Simulation summary

We ran HSE06 on ZnCd2Mg3Se6 in P-4m2 and found that its formation energy is -1.10 eV per atom.
We ran HSE06 on WSr3S6 in C2/m and found that its volume is 25.6 Å³ per atom.
We ran PBEsol on Co3Zn2B2 in Cmmm (remark: doubtful) and found that its lattice constant b is 16.75 Å.
We ran PBEsol on Hg3ZnMg2Sr2Si4 in Cm (Cm order with 50% unlike pairs) and found that its density is 6.523 g/cm³, its mean distance to the nearest neighbour is 2.680 Å, its lattice constant a is 15.22 Å, its lattice constant b is 8.762 Å, its lattice constant c is 10.79 Å and its β of the conventional cell is 134.8 °.
When Zn2Co3Nb in P4/mmm is calculated with PET-OMat-S (machine-learned potential), the formation energy is -0.06 eV per atom.
We ran r2SCAN on SnGe3Pb6 in I-4m2 and found that its formation energy is 0.21 eV per atom.
When CoTa in Immm is calculated with r2SCAN, the calculated band gap is 0.00 eV.
We ran evGW0@r²SCAN on a two-dimensional crystal of MgCl2 (-0.5% biaxial strain in its plane) (remark: doubtful) and found that its calculated band gap is 10.32 eV.
When C12H36Cl12O6S6Tc3 in P-1 (at 3 GPa) is calculated with r2SCAN (remark: doubtful), the hole mass (harmonic mean over directions) is 4.556 m_e.
When In4GaAsSb4 in R3m (+1.5% uniaxial strain along [0001], other dimensions held) is calculated with OFR2, the density of states within about 0.2 eV of the Fermi level is 0.068 states/eV per atom.
When C34H54Te2 in P-1 is calculated with HISS, the calculated smallest direct gap is 3.214 eV and the hole mass (harmonic mean over directions) is 1.655 m_e.
When AuRh2 in P-3m1 is calculated with HSE06 (remark: doubtful: it includes the strain energy of another functional's geometry), the formation energy is 0.15 eV per atom.
When Al2NiCoIr2Hf2 in P-4m2 (-2% uniaxial strain along [100]) is calculated with r2SCAN, the net magnetic moment is 0.15 μB per atom.
We ran AM05 on Co4SiGe in Pmn21 and found that its net magnetic moment is 0.21 μB per atom.
We ran r2SCAN on C15 Co2Ta in Fd-3m and found that its formation energy is -0.12 eV per atom.
When InCuPd in P-6m2 (on the lattice of AgCuIn) is calculated with r2SCAN, the density of states within about 0.4 eV of the Fermi level is 0.347 states/eV per atom.
We ran r²SCAN+D3(BJ) on C28H24N2O4S4 in P-1 (at 2 GPa) (remark: doubtful: two programs disagree under rVV10) and found that its hole mass (harmonic mean over directions) is 9.006 m_e.
In experiments on unstrained CaF2 (Fm-3m), the smallest direct gap is 12.1 eV (far-UV reflectance). We ran HSE06 on fluorite CaF2 (+1% uniaxial strain along [111], other dimensions held) and found that its calculated smallest direct gap is 9.543 eV, its hole mass (harmonic mean over directions) is 1.968 m_e, its energy relative to the unstrained cell is 0.535 meV/atom and its uniaxial stress, positive in tension is 1.217 GPa.
When Pb4Zn3Se7 in R3m (at 4 GPa) is calculated with SOGGA11, the calculated band gap is 0.00 eV.
When LiGeBiSe3 in P3m1 is calculated with MACE-MPA-0 (machine-learned potential), the bulk modulus is 36 GPa.
When Cu4TaMg in F-43m (+1.5% biaxial strain in the (001) plane, other dimensions held) is calculated with EAM (force field), the energy relative to the unstrained cell is 4.287 meV/atom and the mean in-plane stress, positive in tension is 3.072 GPa.
When ScCd2CuTe4 in C2 is calculated with HSE06, the volume is 33.0 Å³ per atom.
When ZnAs2F12 in P-1 is calculated with rev-vdW-DF2, the mean electron effective mass is 0.78 electron masses.
When W3TaS8 in P-6m2 is calculated with GFN1-xTB (tight binding) (remark: doubtful: it relaxed to a cell whose proportions differ from the given one's by over 8%), the volume is 17.0 Å³ per atom.
When TiSHCl in R3m (+1.6% biaxial strain in the (0001) plane) is calculated with rVV10, the hole mass (harmonic mean over directions) is 1.369 m_e, the energy relative to the unstrained cell is 5.103 meV/atom and the mean in-plane stress, positive in tension is 3.302 GPa.
We ran PET-OMat-S (machine-learned potential) on Ti4Mn3Fe in P4/mmm (+2% biaxial strain in the (100) plane) and found that its volume is 13.6 Å³ per atom.
We ran r2SCAN on TiMnIrPt in Pmmm (remark: doubtful) and found that its shear modulus (Hill average) is 100.1 GPa, its Young's modulus (Hill average) is 259.8 GPa, its orbital moment of the most magnetic element is 0.023 μB, its Poisson's ratio (Hill average) is 0.298, its longitudinal speed of sound in a polycrystal is 5.004 km/s and its transverse speed of sound in a polycrystal is 2.684 km/s.
When C32H16O6 in P21/c (at 3 GPa) is calculated with HSE06+D3(BJ) (remark: doubtful: the cell isn't fully relaxed; without LO-TO splitting), the highest zone-center phonon frequency is 3281 cm⁻¹.
We ran PBEsol on ZnPd3Sc2Si4 in P-4m2 (remark: without LO-TO splitting) and found that its highest zone-center phonon frequency is 405 cm⁻¹.
When Sn4Cu4La3 in I-43m is calculated with PBEsol, the density of states within about 0.4 eV of the Fermi level is 0.622 states/eV per atom.
When SnZrS2Se2 in C2/m is calculated with rVV10, the lowest optical phonon at the zone centre (negative if imaginary) is 22.12 cm⁻¹.
In the lab, WS2 (P63/mmc) shows a Young's modulus of 302.4 GPa (monolayer). When 1T-WS2 is calculated with vdW-DF2, the density of states within about 0.2 eV of the Fermi level is 0.461 states/eV per atom, the mean Fermi velocity is 3.550 10⁵ m/s, the shear modulus (Hill average) is 28.00 GPa, the Young's modulus (Hill average) is 69.68 GPa, the energy relative to the trigonal prismatic (2H) structure is 252.7 meV/atom and the Poisson's ratio (Hill average) is 0.244.